Calculations on MnP-type NiSi (under 3 GPa) with DFT (PBEsol) yield a mean atomic volume of 11.6 Å^3/atom. In experiments on NiSi (Pnma) at ambient pressure, the volume is 12.15 Å³/atom (diffraction).

With DFT-LDA, we obtain for GaP (P6_3/mmc) a mass density of 5.144 g/cm^3, a mean nearest-neighbor separation of 2.534 Å, an a-axis length of 3.533 Å, a cell parameter along the c axis of 6.016 Å and a minimum Ga–neighbor distance d_min of 2.534 Å. Measurements on GaP (cubic -43m, F-43m) find a density of 4130 kg/m³.

Calculations on SnGe2O6 (C2) (-1% biaxial strain parallel to (010)) with DFT (PBE) yield a mean atomic volume of 15.4 Å^3/atom.

With DFT-LDA, we obtain for ordered HgSe0.5Te0.5 (P3m1) a computed band-gap energy of 0.00 eV.

Calculations on FeSi-type RuSi with AM05 yield a computed smallest direct gap of 0.309 eV. Experiment gives RuSi (P213) a band gap of 0.31 eV (activated resistivity).

Calculations on Pt (Fm-3m) with SCAN yield a B0 of 297 GPa. Measurements on it find a bulk modulus of 280.1 GPa (single crystal, adiabatic).

Calculations on a sheet of Bi2Te3 with rev-vdW-DF2 yield a computed smallest direct gap of 1.250 eV.

Calculations on LiAlO2 (P3m1) with DFT-LDA yield a mean atomic volume of 9.4 Å^3/atom. As measured, LiAlO2 (P41212) has a volume of 10.43 Å³/atom (345 K, diffraction).

Calculations on ordered Mg0.25Cd0.25Zn0.5O (P4/mmm) with revPBE yield a computed band-gap energy of 0.27 eV.

Calculations on RuTiCN (P3m1) with SevenNet-l3i5 (machine-learned potential) yield an enthalpy of formation of -0.39 eV atom⁻¹.

Calculations on ordered BaZr0.5Ti0.5O3 (P4/mmm) ((110) plane strained biaxially by +2%, remaining dimensions unchanged) with GLLB-SC yield a computed band-gap energy of 3.58 eV. In the lab, unstrained BaZr0.5Ti0.5O3 (alloy, Pm-3m) shows a band gap of 3.3 eV (diffuse reflectance).

With MACE-MPA-0 (machine-learned potential), we obtain for HfPbGeSiO8 (P2) a lowest ω_opt(Γ) (< 0 if imaginary) of 107.2 1/cm.

With DFT (PBE), we obtain for ScMo2Cr (P2/m) (-2% biaxial strain parallel to (100)) a computed band-gap energy of 0.00 eV.

With DFT (PBE), we obtain for CaS (P63/mmc) a relative energy (rocksalt phase = 0) of 117.2 meV per atom.

With DFT (PBEsol), we obtain for KLaSn2O6 (P4/mmm) (+0.8% biaxial strain parallel to (001)) a strain energy of 1.522 meV per atom and a mean in-plane stress σ∥ (positive = tensile) of 2.457 GPa.

With DFT (PBEsol), we obtain for cubic SrSnO3 (Pm-3m) (under 2.5 GPa) an average electron effective mass of 0.21 m_0.

With DFT (PBEsol), we obtain for Cu (Fm-3m) (remark: doubtful) a B0 of 181 GPa. Experiment gives Cu (Fm-3m) a bulk modulus of 136.2 GPa (fcc, 300 K, electromagnetic acoustic resonance).

With DFT (PBE), we obtain for InAlAsBi (R3m) (remark: without LO-TO splitting) a highest phonon wavenumber at q = 0 (without LO–TO splitting) of 327 1/cm.

With GW (G0W0@PBE), we obtain for Al2O3 (R-3) (+4.5% shear strain between [1-100] and [0001]) a computed band-gap energy of 8.43 eV. In experiments on unstrained Al2O3 (α, R-3c), the band gap is 8.8 eV (300 K).

With HSEsol, we obtain for diamond cubic Si (Fd-3m) a computed smallest direct gap of 3.315 eV. In experiments on it, the smallest direct gap is 3.4 eV (300 K).

With DFT (PBEsol), we obtain for W2Mn3Si (P6_3/mmc) (ε_[0001] = -2.4%, uniaxial) an average strain perpendicular to the loading direction of 0.655 %.

With DFT (r2SCAN), we obtain for ordered W0.5Mo0.5O3 (P4/mmm) (remark: doubtful: it includes the strain energy of another functional's geometry) an enthalpy of formation of -2.11 eV atom⁻¹.

With DFT (PBEsol), we obtain for body-centered cubic Nb a N(E) within ~0.2 eV of EF of 1.468 states/eV per atom and a ⟨vF⟩ of 5.747 10⁵ m/s.

With DFT-LDA, we obtain for SbSI (Pnma) (+2% biaxial strain in the (001) plane) a hole effective mass (harmonic mean over directions) of 0.451 m_0.

With DFT (PBE), we obtain for ordered In0.5GaAl0.5O3 (Cm) (ε_[100] = -1%, uniaxial) a computed smallest direct gap of 2.118 eV.

Calculations on Ir5CoAl6 (Cmmm) (under uniaxial strain of +2% in the [100] direction, other dimensions fixed) with DFT (PBE) yield a N(E) within ~0.4 eV of EF of 0.257 states/eV per atom, a spin polarisation of the electronic states near the Fermi level of 24.79 %, a largest single-site spin moment (m_max) of 0.701 μB, a strain energy of 5.909 meV per atom and a uniaxial tensile stress (negative in compression) of 6.965 GPa.

With Tersoff (force field), we obtain for GeSi2 (P3m1) (ε_[0001] = -3%, uniaxial) a strain energy of 9.909 meV per atom and a uniaxial tensile stress (negative in compression) of -5.062 GPa.

With DFT (PBEsol), we obtain for ScAlO3 (R32) (remark: doubtful) a hole effective mass (harmonic mean over directions) of 1.767 m_0.

Calculations on Ni2Al5 (R-3m) ((0001) plane strained biaxially by +1.6%, remaining dimensions unchanged) with DFT (PBEsol) yield a computed band-gap energy of 0.00 eV.

Calculations on Sc2AlAs3 (P-6m2) with PET-OMat-S (machine-learned potential) yield a mean atomic volume of 20.4 Å^3/atom.

With optB88-vdW, we obtain for Pb2MoO5 (C2/m) (ε_[100] = +3%, uniaxial) a strain energy of 2.140 meV per atom and a uniaxial tensile stress (negative in compression) of 1.443 GPa.

Calculations on ordered AlP0.5As0.5 (Ima2) with DFT (PBE) (remark: doubtful: it includes the strain energy of another functional's geometry) yield a relative energy E_rel (reference: P-4m2 ordering) of 0.883 meV per atom.